Computed values

## Ga3NPAs (Imm2, No. 44), in the unit cell of Al3NPAs
HSE results
computed energy gap: 0.76 eV

## La2Ag4ZnIn3 (Amm2, No. 38)
GGA-PBEsol results
remark: without LO-TO splitting
highest phonon wavenumber at q = 0 (without LO–TO splitting): 229 1/cm

## CsNaLi4AsP (Pmm2)
PET-MAD-S 1.6+D3(BJ) (machine-learned potential) results
remark: without LO-TO splitting
highest phonon wavenumber at q = 0 (without LO–TO splitting): 480 1/cm

## TiNb2Ru5Al2 (P4/mmm, No. 123)
GGA-PBEsol results
remark: without LO-TO splitting
highest phonon wavenumber at q = 0 (without LO–TO splitting): 394 1/cm

## Ti2WMoS2Se6 (Pmm2, No. 25), biaxially strained by +1% in the (010) plane
HISS+SOC results
density of states N(E) averaged over approximately EF ± 0.4 eV: 0.234 states/eV per atom

## K3AgCl4 (Cmmm, No. 65)
GGA-PBEsol results
effective mass of electrons: 0.42 mₑ

## V4NiGaC2 (P-6m2, No. 187)
r²SCAN results
lattice parameter a: 2.879 angstrom
c: 12.55 angstrom
ρ_calc: 6.568 g cm⁻³
mean NN distance: 2.157 angstrom

## In2GaAlSb4 (P-4m2, No. 115)
r²SCAN results
minimum optical phonon frequency ω_min at the Γ point (imaginary modes negative): 41.20 1/cm
κl,avg (300 K): 14.85 W/m-K
lattice contribution to the thermal conductivity normal to the c axis at 300 K: 15.96 W/m-K
c-axis lattice thermal conductivity at 300 K: 12.62 W/m-K
Tr(κL)/3 at 300 K with zero isotopic mass variance: 14.98 W/m-K

## CuAlBr4 (copper(I) tetrabromoaluminate) (I-4, No. 82)
r²SCAN results
minimum optical phonon frequency ω_min at the Γ point (imaginary modes negative): 45.41 1/cm
average electronic part of the relative permittivity: 3.306
static refractive index n(0) averaged over directions: 1.818
birefringence (ne − no): 0.044

## ZrNi3 (Fmmm)
HSE results
atomic volume: 12.8 Å³/atom
expt.: ZrNi3 (P63/mmc): volume 13.13 Å³/atom (diffraction)

## CaRu2GeAs (I4mm, No. 107)
r²SCAN results
lattice parameter a: 4.218 angstrom
c: 10.10 angstrom
ρ_calc: 7.203 g cm⁻³
mean NN distance: 2.585 angstrom
average bond length from As to its 5 closest atoms: 2.466 angstrom

## Ga4C3 (R-3m, No. 166), biaxially strained by -1.6% in the (0001) plane
mBJ results
computed energy gap: 0.89 eV

## TaMoS3Te (P3m1)
LDA results
density of states N(E) averaged over approximately EF ± 0.2 eV: 0.721 states/eV per atom
largest atomic spin magnetic moment: 0.000 μ_B

## Zn4TeSe3 (P-43m)
GGA-PBEsol results
effective mass of electrons: 0.09 mₑ

## YNaOS (R-3m)
GGA-PBEsol results
elastic tensor component C13: 39.26 GPa
elastic tensor component C33: 83.52 GPa
elastic tensor component C44: 45.53 GPa
VRH Poisson's ratio: 0.259
longitudinal wave velocity of the polycrystalline aggregate: 5.472 km s⁻¹
vt (polycrystal): 3.122 km s⁻¹

## Ca2SnTe3 (Immm, No. 71), ε_[010] = +2%, uniaxial
PET-OMAD-S (machine-learned potential) results
strain energy: 3.711 meV atom⁻¹
axial stress under uniaxial loading (tensile positive): 1.828 GPa

## PbSnAs2 (I-42d), on the lattice of CdSnAs2
GGA-PBEsol results
minimum optical phonon frequency ω_min at the Γ point (imaginary modes negative): -63.98 1/cm

## KTe (Pbam)
LDA results
atomic volume: 32.0 Å³/atom
expt.: KTe (P63/mmc): volume 42.70 Å³/atom (diffraction)

## AgInSn (I4mm, No. 107)
r²SCAN results
lattice parameter a: 3.247 angstrom
c: 13.05 angstrom
ρ_calc: 8.242 g cm⁻³
mean NN distance: 3.036 angstrom

## YPdP (P63/mmc), +2% biaxial strain in the (0001) plane
GGA-PBEsol results
strain energy: 11.80 meV atom⁻¹
average in-plane normal stress (+ tensile, − compressive): 4.981 GPa

## YPt4Ag (F-43m, No. 216)
PET-MAD-S 1.6 (machine-learned potential) results
atomic volume: 17.9 Å³/atom

## Mg4Zn4S5Se3 (P3m1, No. 156)
LDA results
effective mass of electrons: 0.18 mₑ

## hexagonal close-packed lead
PET-OMat-S (machine-learned potential) results
atomic volume: 32.4 Å³/atom
expt.: volume 29.31 Å³/atom (diffraction)

## In2Al2P3As (P-4m2, No. 115), +3% strain along [110], no Poisson relaxation
GFN1-xTB (tight binding) results
remark: without LO-TO splitting
highest phonon wavenumber at q = 0 (without LO–TO splitting): 352 1/cm